First-principles data

compound & symmetry & system & method & result & measured \\
\hline
cubic Ag3Pd & No. 221 & - & PBEsol & crystallographic density Dx 11.13 g/cm3; ⟨dNN⟩ 2.830 Å; unit cell dimension a 4.003 Å; average distance from Ag to its 12 nearest neighbors 2.830 Å; average distance from Pd to its 12 nearest neighbors 2.830 Å & - \\
B2 TiAl & Pm-3m & - & PBEsol & crystallographic density Dx 3.953 g/cm3; ⟨dNN⟩ 2.733 Å; unit cell dimension a 3.156 Å; mean bond length between the Al site and its 8 nearest neighbours 2.733 Å & TiAl (γ, P4/mmm): density = 3.83 g/cm³ \\
tetragonal BAl2P2As & No. 119 & - & PBEsol & crystallographic density Dx 3.104 g/cm3; ⟨dNN⟩ 2.230 Å; unit cell dimension a 3.642 Å; unit cell dimension c 16.26 Å; mean bond length between the B site and its 4 nearest neighbours 2.106 Å & - \\
Nb2IrCu & Pmm2 & - & r2SCAN & crystallographic density Dx 11.88 g/cm3; ⟨dNN⟩ 2.733 Å; unit cell dimension a 2.821 Å; lattice constant b 4.512 Å; unit cell dimension c 4.848 Å; mean bond length between the Nb site and its 12 nearest neighbours 2.804 Å & - \\
rhombohedral BeZnSeTe & No. 160 & - & PBEsol & crystallographic density Dx 5.251 g/cm3; ⟨dNN⟩ 2.326 Å; unit cell dimension a 3.980 Å; unit cell dimension c 19.43 Å; mean bond length between the Be site and its 4 nearest neighbours 2.380 Å & - \\
alpha-zirconium monosilicide & - & - & PBEsol & crystallographic density Dx 5.722 g/cm3; ⟨dNN⟩ 2.588 Å; unit cell dimension a 6.949 Å; lattice constant b 3.773 Å; unit cell dimension c 5.281 Å; mean bond length between the Zr site and its 7 nearest neighbours 2.770 Å & density = 5.66 g/cm³ (FeB type), a = 6.993, b = 3.784, c = 5.3 Å (powder, Debye-Scherrer XRD, on the paper's own axes) \\
Heusler ScPd2Al & - & - & PBEsol & crystallographic density Dx 7.538 g/cm3; ⟨dNN⟩ 2.731 Å; unit cell dimension a 6.307 Å; mean bond length between the Al site and its 8 nearest neighbours 2.731 Å & - \\
A15 Nb3Ir & - & - & r2SCAN & crystallographic density Dx 11.47 g/cm3; ⟨dNN⟩ 2.649 Å; unit cell dimension a 5.147 Å; mean bond length between the Ir site and its 12 nearest neighbours 2.877 Å & density = 11.52 g/cm³, a = 5.134 Å (diffraction) \\
antifluorite Rb2Se & Fm-3m & +0.75% biaxial strain in the (001) plane & r2SCAN & crystallographic density Dx 3.151 g/cm3; ⟨dNN⟩ 3.497 Å; d_min(Rb–first shell) 3.497 Å; longest Rb–neighbour distance in the first coordination sphere 3.497 Å; out-of-plane strain ε⊥ for the (001) orientation -0.587 % & unstrained Rb2Se (cubic, Fm-3m): density = 3.22 g/cm³ (298 K) \\
tetragonal Pb2MgSe2Te & No. 139 & - & r2SCAN & crystallographic density Dx 7.059 g/cm3; ⟨dNN⟩ 2.920 Å; unit cell dimension a 4.323 Å; unit cell dimension c 18.23 Å; mean bond length between the Mg site and its 6 nearest neighbours 2.962 Å & - \\
cubic In3BN4 & No. 215 & - & PBEsol & crystallographic density Dx 6.881 g/cm3; ⟨dNN⟩ 1.829 Å; unit cell dimension a 4.630 Å; average distance from B to its 4 nearest neighbors 1.632 Å; average distance from In to its 4 nearest neighbors 2.158 Å & - \\
tetragonal WTiC & No. 119 & - & PBEsol & crystallographic density Dx 10.68 g/cm3; ⟨dNN⟩ 2.041 Å; unit cell dimension a 4.223 Å; unit cell dimension c 8.500 Å; mean bond length between the Ti site and its 3 nearest neighbours 2.103 Å & - \\
K2HCl & P4/mmm & - & PBEsol & crystallographic density Dx 1.736 g/cm3; ⟨dNN⟩ 3.015 Å; average distance from Cl to its 6 nearest neighbors 3.015 Å; average distance from H to its 6 nearest neighbors 3.015 Å & - \\
tetragonal titanium disilicide & No. 139 & - & PBEsol & crystallographic density Dx 4.136 g/cm3; ⟨dNN⟩ 2.612 Å; unit cell dimension a 3.168 Å; unit cell dimension c 8.327 Å; shortest interatomic distance involving Ti 2.659 Å & TiSi2 (C54, Fddd): density = 4.02 g/cm³ \\
D022 tantalum trialuminide & - & - & PBEsol & crystallographic density Dx 6.970 g/cm3; ⟨dNN⟩ 2.709 Å; unit cell dimension a 3.831 Å; unit cell dimension c 8.502 Å; mean bond length between the Ta site and its 12 nearest neighbours 2.811 Å & density = 7.02 g/cm³ (given as specific gravity), a = 3.842, c = 8.553 Å (diffraction) \\
tetragonal ZrGa3 & No. 139 & - & PBEsol & crystallographic density Dx 7.402 g/cm3; ⟨dNN⟩ 2.731 Å; unit cell dimension a 3.862 Å; unit cell dimension c 9.039 Å; mean bond length between the Zr site and its 12 nearest neighbours 2.892 Å & a = 3.971, c = 8.729 Å (diffraction) \\
B1 strontium telluride & - & - & PBEsol & crystallographic density Dx 4.941 g/cm3; ⟨dNN⟩ 3.307 Å; unit cell dimension a 6.614 Å; mean bond length between the Sr site and its 6 nearest neighbours 3.307 Å & density = 4.83 g/cm³ (rock-salt), a = 6.65 Å (rock salt) \\
hcp lithium & - & uniaxially strained by +1.5% along [0001] & PBEsol & crystallographic density Dx 0.562 g/cm3 & unstrained Li (hcp, P63/mmc): density = 0.544 g/cm³ (78 K, X-ray diffraction) \\
InAlN2 & R3m & - & PBEsol & crystallographic density Dx 5.457 g/cm3; ⟨dNN⟩ 1.973 Å; unit cell dimension a 3.302 Å; unit cell dimension c 32.83 Å; mean bond length between the In site and its 4 nearest neighbours 2.111 Å & - \\
rhombohedral Li3Ga2 & No. 166 & - & PBEsol & crystallographic density Dx 3.634 g/cm3; ⟨dNN⟩ 2.637 Å; unit cell dimension a 4.306 Å; unit cell dimension c 13.68 Å; mean bond length between the Ga site and its 14 nearest neighbours 2.841 Å & a = 4.367, c = 13.896 Å (diffraction) \\
HfZrCAs & P3m1 & - & PBEsol & crystallographic density Dx 9.378 g/cm3; ⟨dNN⟩ 2.422 Å; unit cell dimension a 3.397 Å; unit cell dimension c 6.321 Å; mean bond length between the As site and its 6 nearest neighbours 2.744 Å & - \\
tetragonal Ta2Be & No. 140 & - & PBEsol & crystallographic density Dx 14.20 g/cm3; ⟨dNN⟩ 2.509 Å; unit cell dimension a 5.985 Å; unit cell dimension c 4.842 Å; mean bond length between the Be site and its 10 nearest neighbours 2.526 Å & a = 6.01, c = 4.89 Å (C16) \\
CsCl-type YCu & - & - & PBEsol & crystallographic density Dx 6.304 g/cm3; ⟨dNN⟩ 2.966 Å; unit cell dimension a 3.425 Å; mean bond length between the Cu site and its 8 nearest neighbours 2.966 Å & a = 3.477 Å (CsCl type) \\
cadmium telluride & - & uniaxially strained by +3% along [001] & PBEsol & crystallographic density Dx 5.768 g/cm3; ⟨dNN⟩ 2.822 Å; d_min(Cd–first shell) 2.822 Å; longest Cd–neighbour distance in the first coordination sphere 2.822 Å; mean transverse strain ε_trans -1.183 % & unstrained CdTe (F-43m): density = 5.84 g/cm³ \\